Computed values

Formula & Symmetry & Case & Method & Remark & Result & observed \\
\hline
Hf4FeCuP2 & Pm, #6 & ε_[001] = +2%, uniaxial & PET-OMat-S (machine-learned potential) & - & volume 17 Å3/atom & - \\
Pb3ZrHf2O9 & Cm & - & LAK & doubtful & effective mass of electrons 0.36 m_e & - \\
RbMnCl3 & P4/mbm, #127 & parallel magnetic moments & LDA & - & highest spin moment of any atom 4.539 Bohr magnetons & RbMnCl3 (phase not stated): ordered moment 4.2 μB (for Mn, 4.2 K, from (102) magnetic line, neutron diffraction) \\
CuIn2S4 & P63mc & - & rev-vdW-DF2 & - & mass density 4.473 g cm⁻³; mean nearest-neighbour distance 2.422 Å; cell length a 3.834 Å; c-axis length 24.58 Å; average distance from the Cu site to its 4 nearest neighbors 2.312 Å & - \\
Hf2Zr4FeSn2 & Amm2 & - & PBEsol & - & volume 21 Å3/atom & - \\
Cd3Sn2S2Te3 & R3m, #160 & - & r2SCAN & - & electronic density of states near the Fermi level (within about 0.2 eV) 0.129 states/eV per atom & - \\
Pt4S & P-421c, #114 & - & mBEEF & - & electronic density of states near the Fermi level (within about 0.4 eV) 0.596 states/eV per atom & - \\
Ca3GeO & Imma, #74 & ε = +2.25% along [010], all other strain components zero & r2SCAN50 & - & calculated lowest direct bandgap 2.352 eV & unstrained Ca3GeO (Imma): band gap 0.8 eV (powder, diffuse reflectance) \\
BaRhF6 & R-3m, #166 & - & AM05 & doubtful: it includes the strain energy of another functional's geometry & enthalpy of formation -2.5 eV per atom & - \\
Co4PtPd2Ni3 & P4mm & at 20 GPa & r2SCAN & - & volume 11 Å3/atom & - \\
Hg2Mg3Se3Te2 & Cm, #8 & - & HSE06 & - & enthalpy of formation -0.9 eV per atom & - \\
Sr2Cu3O5 & Cmmm, #65 & -2% isotropic strain within the (010) plane & MACE-MPA-0 (machine-learned potential) & - & strain energy 5.693 meV per atom; mean biaxial stress (tension positive) -3.501 GPa & - \\
InScAl2N4 & P3m1, #156 & lattice parameters set to InGaAl2N4 values & HSE03 & - & calculated lowest direct bandgap 2.610 eV & - \\
Cu2SnGeO6 & Pmm2, #25 & -1% isotropic strain within the (001) plane & rev-vdW-DF2 & - & electronic density of states near the Fermi level (within about 0.2 eV) 0.476 states/eV per atom; strain energy 1.675 meV per atom; mean biaxial stress (tension positive) -1.849 GPa & - \\
GaAl2PAs2 & Imm2, #44 & -1% isotropic strain within the (100) plane & PBEsol & - & cell length a 3.986 Å; b-axis length 11.77 Å; c-axis length 5.544 Å; mass density 3.889 g cm⁻³; mean nearest-neighbour distance 2.385 Å; shortest center-to-vertex distance in the As coordination polyhedron 2.435 Å & - \\
C6H5BrN2 & P-1 & - & HSE06+D3 & - & distance from bromine to the furthest atom in its first coordination sphere 2.077 Å & - \\
Sn4H6Cl10Si4 & P-1, #2 & - & LDA & - & harmonic mean of the directional hole effective masses 1.996 m_e & - \\
NiCoSi4 & R-3m, #166 & lattice parameters set to IrCoSi4 values & r2SCAN & - & electronic density of states near the Fermi level (within about 0.4 eV) 0.229 states/eV per atom & - \\
Zr2Si & I4/mcm & -0.75% uniaxial strain along [001] & HSE06 & - & calculated band-gap energy 0.0 eV & unstrained Zr2Si (tetragonal, I4/mcm): band gap 0 eV (metallic, no gap) \\
MoCo4Pt & F-43m, #216 & biaxially strained by +3% in the (001) plane, cell otherwise fixed & MACE-MPA-0 (machine-learned potential) & - & strain energy 29.03 meV per atom; mean biaxial stress (tension positive) 11.75 GPa & - \\
corundum-type Mg4Ta2O9 & - & +0.75% isotropic strain within the (0001) plane & PBEsol & - & strain energy 1.138 meV per atom; mean biaxial stress (tension positive) 2.568 GPa & - \\
Li3PtPd8 & R-3m, #166 & - & r2SCAN & - & second-order elastic constant C33 235.8 GPa; second-order elastic constant C44 23.20 GPa; isotropic Poisson ratio (VRH) 0.350; polycrystalline longitudinal sound velocity 4.396 km s⁻¹; vt (polycrystal) 2.111 km s⁻¹; Debye temperature from elastic wave velocities 275.9 K & - \\
Wadsley–Roth Nb12WO33 & - & -1% isotropic strain within the (100) plane & PBEsol & - & calculated lowest direct bandgap 2.222 eV & - \\
In8Pb2AsP3 & Pm, #6 & - & PBEsol & - & bulk modulus K 53 GPa & - \\